First-principles data

formula	space group	case	method	remark	calculated band gap [eV]	measured
Ge4N4OS	Cm, no. 8	-2% uniaxial strain along [010]	HSE06@PBE	-	4.15	-
tetragonal hafnium dioxide	-	-	GW (G0W0@LDA)	-	6.47	HfO2 (phase not stated): band gap = 5.6 eV
Ga5P3As2	R3m	-	PBEsol	-	0.73	GaAs0.4P0.6 (alloy, F-43m): band gap = 2.1 eV (300 K)
MoS2 (molybdenum(IV) sulfide)	-	2D sheet, +2% biaxial strain in its plane	GFN1-xTB (tight binding)	-	0.00	-
EuGeP2	P3m1, no. 156	-	PBEsol	-	0.00	-
BrNbP	P-6m2, no. 187	-	optB88-vdW	-	0.00	-
ordered Ge0.5Si0.5C	P6_3mc, no. 186	-	HSE06@PBE	-	3.23	-
ordered Mg0.5Zn0.5O	P4/mmm, no. 123	+1.5% uniaxial strain along [110]	HSE06@PBE	-	3.40	Mg0.5Zn0.5O (alloy): band gap = 4.5 eV (film, metastable solid solution)
InGa2As3 (indium gallium arsenide)	P3m1, no. 156	-	HSE06	-	0.70	-
LaRh3B (lanthanum rhodium boride)	Pm-3m, no. 221	+0.75% uniaxial strain along [001]	revPBE	-	0.00	unstrained LaRh3B (Pm-3m): band gap = 0 eV (a metal, no gap)
CsCl-type HfOs	-	-	SCAN	-	0.00	-
ordered W0.5Mo0.5O3	-	2D sheet, -0.75% biaxial strain in its plane	HSE03	-	1.98	-
ordered Hg0.5Zn0.5S	P6_3mc, no. 186	+2.25% uniaxial strain along [1-100], other dimensions held	PBE+D3(BJ)	-	0.58	-
CN2TiW2	P3m1, no. 156	at 2 GPa	SCAN	-	0.00	-
LiPt2Ge (lithium platinum germanide)	Fm-3m, no. 225	-	rev-vdW-DF2	-	0.00	-
C2NTa6	P312, no. 149	-1.5% biaxial strain in the (0001) plane	r²SCAN	-	0.00	-
GeLi2PbSe4	I-4, no. 82	-	HSE06@PBE	-	1.29	-
Zr-Ga-Bi compound Zr2GaBi	Amm2, no. 38	+4.5% shear strain between [001] and [010]	PBEsol	-	0.00	-
ordered GaTe0.25Se0.75	P-3m1, no. 164	-	HSE06@PBE	-	1.34	-
MgHfO3 (magnesium hafnate)	P4mm, no. 99	-	LDA	-	1.97	-
TaMo2N3 (tantalum molybdenum nitride)	P-3m1, no. 164	-	WC	-	0.00	-
CdPSe3	R-3, no. 148	-	HSE06@PBE	-	2.05	band gap = 2.29 eV
LaLuO3 (lanthanum lutetium oxide)	P3m1, no. 156	-	WC	-	4.03	LaLuO3 (Pnma): optical gap = 5.6 eV (at an unstated temperature, on a single crystal)
InGaSeTe	R3m	+2.4% biaxial strain in the (0001) plane, other dimensions held	PBEsol+D3	doubtful: the gap is so narrow that the bands may be crossed or inverted	0.13	-
2H-copper indium oxide	-	-1.2% biaxial strain in the (0001) plane	PBE0	-	2.49	-
CdSeTeZn	P3m1, no. 156	-1.5% uniaxial strain along [1-100]	HSE06+D3(BJ)	-	1.51	-
ordered MgS0.5Se0.5	P-4m2, no. 115	-	PBE	-	2.75	-
CuAu-ordered Al0.5Ga0.5N	P-4m2, no. 115	-1% biaxial strain in the (001) plane	LDA	-	3.00	-
Y2TaNbO8 (yttrium tantalum niobium oxide)	C2, no. 5	-3% uniaxial strain along [010]	HSE06@PBE	-	5.71	-
HfPdSi (hafnium palladium silicide)	Pnma, no. 62	-	PBE0+D3(BJ)-ATM	-	0.00	-
AgCuIn2S4 (silver copper indium sulfide)	I-4, no. 82	-	HSE03	-	0.96	-
Zr2P3I3	Pm	-	HSE06	-	0.00	-